At the DFT (LDA) level, LaGaSe₂ (space group P2₁, No. 4) shows a volume of 23.4 Å³ per atom.
At the LDA (VWN) level, D03 Fe₃Si (uniaxial strain ε = -1.6% along [001]) shows a net moment of 1.21 μB per atom. As measured, unstrained Fe3Si (Fm-3m) has a net moment of 1.2 μB/atom (roughly).
According to DFT (LDA), V₅Ge (space group Cmmm, No. 65) (at 10 GPa) has a calculated band gap of 0.00 eV.
According to MACE-MPA-0 (machine-learned potential), Sr₂Au₃Ge (space group R3̄m, No. 166) has a volume of 23.4 Å³ per atom.